Highest zone-center phonon (calculated without LO-TO splitting), by material and method

T′-phase Nd2CuO4
- calculated, LDA: 530 cm⁻¹
- calculated, PBE0: 521 cm⁻¹
- calculated, HSE06: 521 cm⁻¹
- experiment: 510 cm⁻¹ (single crystal, 300 K, infrared reflectance)
- experiment: 511 cm⁻¹ (tetragonal T' structure, single crystal, infrared reflectivity)

β-Ga2O3 (C2/m)
- calculated, PBE: 709.8 cm⁻¹
- calculated, HSE06: 768 cm⁻¹
- calculated, PBEsol: 732.6 cm⁻¹
- experiment: 767 cm⁻¹ (at room temperature, by Raman scattering, on a single crystal)
- experiment: 772 cm⁻¹ (β, 298 K, Ag(10), highest Raman-active mode)
- experiment: 766.7 cm⁻¹ (β, 298 K, Ag(10), highest Raman-active mode)

zircon-type SmAsO4
- calculated, r²SCAN: 877 cm⁻¹
- experiment: 879 cm⁻¹ (polarised Raman)

perovskite RbMnF3 (Pm-3m)
- calculated, r2SCAN+U: 380 cm⁻¹
- experiment: 379 cm⁻¹ (at room temperature, by infrared reflectivity, on a single crystal)